r²SCAN run on langasite-type Ba3Ga2Ge4O14 (remark: without LO-TO splitting) finished: highest Γ-point phonon frequency = 835 cm-1
r2SCAN+rVV10 run on KIBr2 (space group #123) finished: net magnetic moment μ = 0.00 μ_B/atom
DD-RSH-CAM run on cubic Na3PS4 finished: calculated band-gap energy = 4.49 eV; vs lab value: Na3PS4 (P-421c): band gap = 4.05 eV (powder, UV-vis diffuse reflectance)
a calculation of effective masses (r2SCAN on HSE06's structure, without spin-orbit coupling) run on paratellurite (TeO2) finished: hole effective mass in the lightest direction = 2.10 m_e, largest principal effective mass of holes = 3.40 m_e, energy separation to the next band at the valence band maximum = 0.69 eV, minimum interband spacing to the next-higher band over near-edge electron states = 0.67 eV, minimum energy spacing between the highest and second-highest valence bands near the band edge = 0.23 eV
PBEsol run on Th2Sb2AsS (space group #99) finished: formation energy = -1.24 eV per atom
Boltzmann equation in r2SCAN run on ZnInGaO4 (space group #160), temperature: 300 finished: mean κ_lat at room temperature obtained by solving the phonon Boltzmann equation with r2SCAN force constants = 22.81 W/m·K, smallest principal value of the lattice thermal conductivity tensor at room temperature calculated with the r²SCAN functional = 17.31 W/m·K, lattice thermal conductivity anisotropy κ_max/κ_min at room temperature (r2SCAN) = 1.5, r2SCAN average phonon linewidth-to-frequency ratio at room temperature = 1.4 %, ratio of coherence conductivity κc to total lattice thermal conductivity κL at room temperature (BTE with the r2SCAN functional) = 1 %
r²SCAN run on BaRh2Ge4S6 (space group #61) finished: electron large-polaron effective mass = 0.614 m_e, Fröhlich polaron mass for holes = 0.753 m_e, Fröhlich electron–LO-phonon coupling constant α for the conduction band = 0.69, large electron polaron binding energy = 19.4 meV, Fröhlich hole–LO-phonon coupling constant α = 0.86, Fröhlich polaron binding energy for holes = 24.0 meV
r²SCAN run on RbAlBr4 (space group #88) finished: formation energy = -1.59 eV per atom
phonons alone in r2SCAN, at 300 K run on ScZrBe2C2 (space group #187) finished: electron MFP at room temperature from r²SCAN = 8.8 nm
HSE06 run on PbSnF4 (space group #59) finished: calculated direct band gap = 4.49 eV; vs lab value: PbSnF4 (fluorite, Fm-3m): band gap = 3.5 eV (quenched to room temperature)
r²SCAN run on ThZrB4 (space group P6/mmm) finished: r2SCAN square-wire resistivity ρ (w = 8 nm, T = 300 K) = 41.2 μΩ cm
r2SCAN with independent particles and HSE06's gap, at long wavelengths run on YSeF (space group #194) finished: zero-frequency birefringence at the independent-particle level = 0.123, long-wavelength refractive index (IPA) = 2.22